Calculated properties

CrNiRh in C2/c by r2SCAN meta-GGA → mean atomic volume 12.4 Å³/atom
cubic CsMnF₃ in Pm-3m, cubic by r²SCAN+U+rVV10 → net spin moment 0.00 μB/atom
FeRuO₄ in P2/c, monoclinic by r2SCAN meta-GGA → mean atomic volume 10.2 Å³/atom
BaZr2SnS6 in Pmn21 by r2SCAN meta-GGA → heat of formation -1.67 eV/atom
LuBiO2I2 in P4mm by HSE06 hybrid DFT → calculated minimum direct band gap 3.22 eV
Cs₃InBr₆ in P2₁/c, monoclinic by DFT (PBE) → ρ 3.70 g cm⁻³, formation energy ΔE_cp relative to the most competing phases 6 meV/atom, E_coh per atom 2.73 eV/atom
Ag₂ZnO₂ in C2/c, monoclinic by r2SCAN meta-GGA → net spin moment 0.00 μB/atom
Ti₂GeO₆ in C2, monoclinic by HSE06 hybrid DFT → calculated minimum direct band gap 5.11 eV, ρ 3.27 g cm⁻³
CrTiO₃ in Cc, monoclinic by r²SCAN+U → heat of formation -2.75 eV/atom
Li₂CoTe₂ in Pmma, orthorhombic by r2SCAN meta-GGA → maximum local magnetic moment 2.20 μ_B, J_s 0.00 T, ferromagnetic stabilization energy relative to the lowest competing magnetic order -80 meV per magnetic atom
BaGeTeO₆ in P-6c2, hexagonal by r²SCAN+rVV10 → ρ 5.52 g cm⁻³, formation energy ΔE_cp relative to the most competing phases -55 meV/atom, E_coh per atom 4.90 eV/atom
cubic SrFeO₃ by DFT (PBE) → maximum local magnetic moment 2.66 μ_B, J_s 0.71 T, Fermi-level spin polarization magnitude 27 %, ferromagnetic stabilization energy relative to the lowest competing magnetic order 40 meV per magnetic atom [experimental value: ordered moment = 2.96 μB (cubic perovskite, single crystal, for Fe, 2 K, single-crystal neutron diffraction), saturation moment per atom = 0.7 μB (in a saturating field, 4 K, pulsed-field magnetization along [111])]